DFT results

| Formula | Symmetry | Case | Theory | Remark | Volume [Å³/atom] | expt. |
|---|---|---|---|---|---|---|
| fcc Ag | - | - | r2SCAN meta-GGA | - | 17.3 | volume 16.87 Å³/atom (diffraction) |
| Co₃Ni₃Sn₄TeS₃ | Cm, no. 8 | -0.8% uniaxial strain parallel to [010] | DFT (PBE) | - | 16.9 | - |
| Cr₃GaO | Pm3̄m, no. 221 | - | SevenNet-l3i5 (machine-learned potential) | - | 16.0 | - |
| Si₂CGe | P3m1, no. 156 | at 8 GPa | DFT-LDA | doubtful | 13.6 | - |
| Ga₂AlP₃ | P3m1, no. 156 | - | PET-OMat-S (machine-learned potential) | - | 20.9 | - |
| Zn4GeSiO8 | I-4 | +1.5% uniaxial strain along [100] | MACE-MPA-0+D3(BJ) (machine-learned potential) | - | 12.0 | - |
| HgPBr | Cm | +0.75% biaxial strain in the (001) plane | PBE+D3(BJ) | - | 28.9 | - |
| LiMnRhO₄ | Imma, no. 74 | +1% uniaxial strain parallel to [100] | PET-OMat-S (machine-learned potential) | - | 10.7 | - |